First-principles data

With r²SCAN, corrected for spin-orbit coupling, we obtain for Bi2Mo2O9 (P21/c) an E_form of -1.78 eV per atom.
Calculations on barium tetratitanate (Pmmn) with RPBE yield an E_form of -2.92 eV per atom.
With HSE06+D3, we obtain for calcium magnesium silicide (Pnma) a Debye temperature θD of 541 K.
Calculations on SrFe2As2 (I4/mmm) with PBEsol yield a cell volume per atom of 17.3 Å³/atom. In experiments on SrFe2As2 (I4/mmm), the volume is 19.04 Å³/atom (diffraction).
With PBE+D3, we obtain for C15 ZrCr2 (Fd-3m) an E_form of -0.04 eV per atom.
With PET-OMATPES (a learned potential that was trained on r²SCAN), at its own relaxed structure and not DFT's, we obtain for Pt2B (P63/mmc) a cell volume per atom of 12.8 Å³/atom.
With HSE06 with spin-orbit coupling, we obtain for palladium thiophosphate (P-3m1) (lattice parameters and atomic positions from r2SCAN+rVV10) a theoretical smallest direct band-gap energy Eg,dir of 2.78 eV.
With vdW-DF3-opt2, we obtain for covellite CuS (P63/mmc) a net magnetization of 0.00 μ_B/atom.
With r²SCANh, we obtain for Cs2Cd3Te4 (Ibam) an E_form of -0.93 eV per atom.
With HSEsol, we obtain for rubidium-intercalated graphite (RbC8) a cell volume per atom of 12.9 Å³/atom.
Calculations on B19 TiPt (Pmma) with revPBE yield a spin magnetic moment of Ti of 0.00 μ_B.
With PET-OMat, Reuss's bound at 300 K, on a structure that the potential relaxed and DFT didn't, we obtain for Re2P (Pnma) a bulk elastic modulus of 274 GPa. In experiments on it, the bulk modulus is 304 GPa (powder).
Calculations on alpha-bismuth telluride with r²SCAN+rVV10 yield a bulk elastic modulus of 30 GPa. Experimentally, it has a bulk modulus of 37.4 GPa (at room temperature).
Calculations on thortveitite-type manganese pyrophosphate with r²SCAN+rVV10 yield a cell volume per atom of 11.3 Å³/atom. Experimentally, it has a volume of 11.45 Å³/atom (diffraction).
Calculations on NH4Cl (P-43m) with PBE+D3 yield a cell volume per atom of 9.2 Å³/atom.
With r2SCAN, we obtain for rocksalt samarium monotelluride (Fm-3m) (4f in valence) an E_form of -1.95 eV per atom.
With revPBE+D3, we obtain for Li2In2GeSe6 (Cc) a theoretical smallest direct band-gap energy Eg,dir of 1.27 eV. Experiment gives Li2In2GeSe6 (Cc) an optical gap of 2.3 eV (at an unstated temperature).
Calculations on Ru2Si3 (Pbcn) with HSE06 yield an a of 10.998 Å, a cell parameter along the b axis of 8.900 Å and a c-axis lattice parameter of 5.505 Å. In the lab, Ru2Si3 (Pbcn) shows a = 10.991, b = 8.905, c = 5.495 Å (diffraction, on the paper's own axes).
Calculations on K2FeGe3Se8 (P21) with BLYP (remark: it relaxed far from the starting structure) yield a spin magnetic moment of Fe of 3.16 μ_B.
Calculations on cesium hexafluorohafnate (P-3m1) with revTPSS yield a theoretical band gap of 7.65 eV.
Calculations on CrVO4-type indium vanadate with r2SCAN yield an a of 5.743 Å, a cell parameter along the b axis of 8.528 Å and a c-axis lattice parameter of 6.644 Å. As measured, it has a = 5.758, b = 8.53, c = 6.587 Å (powder X-ray diffraction, on the paper's own axes).
Calculations on BaLa2In2S7 (Pbam) with B3LYP yield an a of 11.916 Å, a cell parameter along the b axis of 12.776 Å and a c-axis lattice parameter of 4.119 Å.
With HISS, we obtain for Bi3O4Cl (C2/c) (structure from r2SCAN relaxation) a theoretical smallest direct band-gap energy Eg,dir of 4.15 eV.
Calculations on cubanite (CuFe2S3) (Pnma) with r²SCANh yield a theoretical smallest direct band-gap energy Eg,dir of 1.72 eV.
With r²SCAN+D4, we obtain for LiNbO3-type lithium tantalate a P-wave velocity of 5.91 km s⁻¹, a vT of 3.55 km s⁻¹ and a Debye temperature θD of 534 K. As measured, it has a longitudinal speed of sound of 6.19 km/s (acoustic velocity for backward Brillouin scattering), a transverse speed of sound of 3.514 km/s (trigonal, 298 K, Hill average of single-crystal elastic constants) and a Debye temperature of 452 K (diffraction, tantalum-rich crystal, X-ray Debye-Waller factor).
Calculations on B2 cesium bromide with LDA yield a high-frequency dielectric constant of 3.38. Experimentally, it has an electronic permittivity of 2.78.
With r²SCAN+D4, we obtain for Ga4SnS7 (Pc) a cell volume per atom of 23.0 Å³/atom. Experiment gives Ga4SnS7 (Pc) a volume of 22.91 Å³/atom (293 K, diffraction).
Calculations on chalcopyrite silver gallium telluride with LDA yield an E_form of -0.21 eV per atom. As measured, it has a formation enthalpy of -119.6 kJ/mol (298 K, EMF).
With vdW-DF3-opt2, we obtain for orthorhombic palladium disulfide (Pbca) an a of 5.502 Å, a cell parameter along the b axis of 5.582 Å and a c-axis lattice parameter of 7.400 Å. In experiments on it, a = 5.46, b = 5.541, c = 7.531 Å (powder, on the paper's own axes).
Calculations on gamma'-Bi2MoO6 with r²SCAN+D4 yield an E_form of -1.78 eV per atom.
With LDA, we obtain for Sc5Pb3 (P63/mcm) a net magnetization of 0.00 μ_B/atom.
With r²SCAN+D3, we obtain for CoP2 (P21/c) a theoretical band gap of 0.57 eV. As measured, CoP2 (P21/c) has a band gap of 0.34 eV (powder, temperature dependence of resistivity).